| crystal | symmetry | measured | method | atomic volume [A^3/atom] |
|---|---|---|---|---|
| Ni3ZnB2 | C2/m | volume 9.49 Å³/atom (293 K, diffraction) | DFT (r2SCAN) | 9 |
| ordered InTe0.5Se0.5 | P-6m2 | - | r²SCAN+rVV10 | 32 |
| Ti2V4O9 | P-3c1 | - | hybrid DFT (HSE06) | 10 |
| ScFeCo2 | R-3m | - | revTPSS | 13 |
| Li2MgHfO4 | I-4m2 | - | DFT (r2SCAN) | 10 |
| double perovskite Ba2CoReO6 | - | - | r²SCAN+U | 13 |
| NaY(PO4)F | C2/m | - | DFT (r2SCAN) | 12 |
| titanium silicocarbide MAX phase | - | volume 11.89 Å³/atom (diffraction) | DFT (r2SCAN) | 12 |
| Al11O15N | Cm | - | r²SCAN+rVV10 | 9 |
| Ca3BN3 | P4/mmm | volume 14.78 Å³/atom (diffraction) | DFT (r2SCAN) | 15 |
| SrCaCuGe3 | Fmmm | - | DFT (r2SCAN) | 23 |
| Ta2CoB2 | Immm | - | DFT (r2SCAN) | 11 |
| Fe5Sn7 | I4mm | - | DFT (r2SCAN) | 20 |
| α-thorium dicarbide | - | volume 14.69 Å³/atom (diffraction) | DFT (r2SCAN) | 16 |
| TiCuSi | Pnma | - | DFT (r2SCAN) | 14 |
| CsCu2I3 | Cmcm | volume 34.94 Å³/atom (diffraction) | r²SCAN+rVV10 | 34 |